Calculations on rhombohedral LaPt4Zn2Al [R-3m] with HSE06 hybrid DFT yield a density of states within about 0.2 eV of the Fermi level of 0.367 states/eV per atom.
With HSE06 hybrid DFT, we obtain for a (101)-oriented film of Sc5Cu4Al (~13 Å thick ({510} of the parent cubic lattice), outermost Cu replaced by Au) a density of states within about 0.2 eV of the Fermi level of 0.497 states/eV per atom, a spin polarisation near the Fermi level of 0.83 % and a largest spin moment on one atom of 0.244 μB.
Calculations on the orthorhombic NbPtSi (001) surface [Pnma] (3.7 Å thick layer) with DFT-LDA yield a density of states within about 0.2 eV of the Fermi level of 0.763 states/eV per atom.
With HSE06 hybrid DFT, we obtain for the tetragonal Mg4ZrAg5 (110) surface [P4/mmm] (9.0 Å thick layer) (remark: doubtful) a density of states within about 0.2 eV of the Fermi level of 0.497 states/eV per atom.
Calculations on the (110) surface of Zr5Zn4Ga [P4/mmm] (4.4 Å film) with HSE06 hybrid DFT yield a density of states within about 0.2 eV of the Fermi level of 0.719 states/eV per atom.
Calculations on the rhombohedral Mg3Au2Ag2 (11-20) surface [R-3m] (9.2 Å thick layer) with HSE06 hybrid DFT (remark: doubtful) yield a density of states within about 0.2 eV of the Fermi level of 0.267 states/eV per atom.
Calculations on the monoclinic Sc3AsSe2 (010) surface [C2/m] (5.7 Å thick layer) with DFT (PBEsol) yield a density of states within about 0.2 eV of the Fermi level of 0.403 states/eV per atom.
With r²SCAN+D4, we obtain for a 2D slab of stage-2 LiC12 (3-layer slab) a density of states within about 0.2 eV of the Fermi level of 0.133 states/eV per atom.
Calculations on tetragonal NiFe [P4/nmm] with r2SCAN meta-GGA yield a density of states within about 0.2 eV of the Fermi level of 0.790 states/eV per atom, a mean Fermi velocity of 3.641 10⁵ m/s, a spin polarisation near the Fermi level of -65.60 % and a largest spin moment on one atom of 2.787 μB. As measured, NiFe (alloy, Fm-3m) has an ordered moment of 2.6 μB (for Fe, neutron diffuse scattering).
Calculations on a (110)-oriented film of AuCu2Zn (thickness ≈ 9 Å, indexed as {101} in the underlying tetragonal cell, Hg substituted for the outermost Au) with r2SCAN meta-GGA (remark: doubtful) yield a density of states within about 0.2 eV of the Fermi level of 0.287 states/eV per atom.
With rev-vdW-DF2, we obtain for tetragonal Ti4IrRh [P4/mmm] a density of states within about 0.2 eV of the Fermi level of 0.427 states/eV per atom.
Calculations on the rhombohedral Cr3Fe (0001) surface [R-3m] (6.4 Å thick layer) with DFT (PBEsol) yield a density of states within about 0.2 eV of the Fermi level of 1.325 states/eV per atom, a spin polarisation near the Fermi level of 8.39 % and a largest spin moment on one atom of 2.125 μB.
With DFT-LDA, we obtain for the orthorhombic TiPt2 (010) surface [Immm] (5.7 Å thick layer) a density of states within about 0.2 eV of the Fermi level of 1.001 states/eV per atom.
Calculations on tetragonal BaY2Ag3 [P4/mmm] with r2SCAN meta-GGA yield a density of states within about 0.2 eV of the Fermi level of 0.666 states/eV per atom.
With HSE06 hybrid DFT, we obtain for the monoclinic Ir3Cu4Al3 (100) surface [P2/m] (16.9 Å thick layer) a density of states within about 0.2 eV of the Fermi level of 0.352 states/eV per atom.
Calculations on the tetragonal ScAlGe (100) surface [P4/nmm] (3.9 Å thick layer) with HISS yield a density of states within about 0.2 eV of the Fermi level of 0.574 states/eV per atom.
With HSE06 hybrid DFT, we obtain for cubic Ba2LuWO6 [Fm-3m] a density of states within about 0.2 eV of the Fermi level of 0.264 states/eV per atom.
With TASK, we obtain for the tetragonal HfRhNiZn (100) surface [I-4m2] (6.0 Å thick layer) a density of states within about 0.2 eV of the Fermi level of 0.649 states/eV per atom.
With DFT (PBEsol), we obtain for the (110) surface of Ba4PtAg2 [C2/m] (13.5 Å film) a density of states within about 0.2 eV of the Fermi level of 0.651 states/eV per atom.
Calculations on trigonal BaCaPt2Ga2 [P-3m1] with r2SCAN meta-GGA yield a density of states within about 0.2 eV of the Fermi level of 0.496 states/eV per atom.
With DFT (PBEsol), we obtain for the tetragonal NpAsS (100) surface [P4/nmm] (5.7 Å thick layer) a density of states within about 0.2 eV of the Fermi level of 2.135 states/eV per atom, a spin polarisation near the Fermi level of 95.63 % and a largest spin moment on one atom of 3.213 μB.
Calculations on the (10-10) surface of Sc3Pt2 [P-3m1] (3.9 Å film) with DFT-LDA yield a density of states within about 0.2 eV of the Fermi level of 1.271 states/eV per atom.
Calculations on the orthorhombic Co2PtCu2 (110) surface [Immm] (4.2 Å thick layer) with DFT (PBEsol) yield a density of states within about 0.2 eV of the Fermi level of 0.962 states/eV per atom, a spin polarisation near the Fermi level of -61.39 % and a largest spin moment on one atom of 1.821 μB.
Calculations on the tetragonal SrAgIn2Sn (100) surface [I4mm] (6.9 Å thick layer) with HSE06 hybrid DFT yield a density of states within about 0.2 eV of the Fermi level of 0.326 states/eV per atom.